ZrS [P63/mmc] by r2SCAN+rVV10 -> atomic volume 18 Å³/atom; vs measured: ZrS (P4/nmm): volume 19.88 Å³/atom (diffraction)
HfZr2N4 [Cmcm] by DFT (r2SCAN) -> atomic volume 12 Å³/atom
GeMoO2 [P-1] by DFT (r2SCAN) -> atomic volume 13 Å³/atom
(001)-oriented BiZn8In7Al8O32 surface [C2/m] by DFT (r2SCAN) -> surface energy γ 1.2 J m⁻²
scheelite-type PbWO4 [I41/a] by r2SCAN+rVV10 -> atomic volume 15 Å³/atom; vs measured: volume 15.04 Å³/atom (290 K, diffraction)
(01-12)-oriented calcite-type TiBO3 surface by DFT (r2SCAN) -> surface energy γ 1.1 J m⁻²
CeNiTeO6 [P42nm] by r2SCAN+U -> magnetic moment 0.0 Bohr magnetons per atom
Nd3FeO6 [Cmc21], (021) surface by r2SCAN+U -> surface energy γ 1.3 J m⁻²
delta-SrSiO3, Co interstitial (Co_i) by DFT (r2SCAN) -> E_b of one added Co atom -3.95 eV, volume change on inserting one Co atom 11.4 Å^3, Δμ_tot of the cell upon incorporation of a single Co atom 1 μB
Sn3Bi2Sb6 [R-3m], neutral Bi vacancy by r2SCAN+rVV10 -> net magnetic moment of the vacancy supercell relative to the pristine supercell 0.00 μB
Ca2GeS4 [Pnma] by DFT (r2SCAN) -> shear modulus G 20 GPa, Young modulus 52 GPa
Ta2OsAl3 [P63/mmc] by r2SCAN, from the Fermi surface -> mean plasma energy ħω_p 3.49 eV
Ag2InGaTe2Se2 [C2], F interstitial (F_i) by the study of a defect in HSE06 (with r2SCAN+rVV10's lattice and size correction) -> E_C − E_D (HSE06) 0.86 eV, defect acceptor charge transition level (CTL) relative to E_V from the HSE06 hybrid functional 0.33 eV, HSE06 trap depth of the deepest defect level, relative to the nearest band edge 0.33 eV
rock-salt HfC, neutral C monovacancy (V_C) by r2SCAN with the RPA's correction -> V_C formation energy (RPA-corrected) 1.52 eV
Sc2Mn3Ir [C2/m] by DFT (r2SCAN) -> elongation of the Wulff polyhedron 1.09, Wulff shape flatness 1.01, weighted surface energy γ̄ (Wulff shape) 1.81 J m⁻², energy of formation of a 5 nm nanocrystal -0.243 eV per atom, sphericity of the equilibrium crystal shape 0.96
Hf4NiGe4 [C2/m], (20-1) surface, no spin by DFT (r2SCAN) -> work function φ 4.4 eV
Pb2ZnO2Cl2 [C2/m] by r2SCAN+rVV10 -> bulk modulus B 44 GPa
LaBi7Zn16V8O48 [P1] by DFT (r2SCAN) -> density ρ 6.10 g/cm^3, energy relative to competing phases 15 meV atom⁻¹, cohesive energy 4.71 eV per atom
La2Zn3Ga5 [P-4m2], (112) surface by DFT (r2SCAN) -> surface energy γ 1.0 J m⁻²
petzite Ag3AuTe2 by G0W0 with spin-orbit coupling -> calculated band gap 0.4 eV; vs measured: band gap 0.58 eV (cubic petzite, powder, 300 K, UV-Vis-NIR diffuse reflectance)
BaSrZr2O6 [P4/mmm] by hybrid DFT (HSE06) -> ΔH_f -3.4 eV per atom
(301)-oriented UPt8 surface [I4/mmm] by DFT (r2SCAN) -> surface energy γ 1.6 J m⁻²
(01-12)-oriented Ca7Cu16MnS16 surface [P-3m1] by DFT (r2SCAN) -> surface energy γ 0.5 J m⁻²
Pd48GeP15 [Cm] by DFT (r2SCAN) -> atomic volume 15 Å³/atom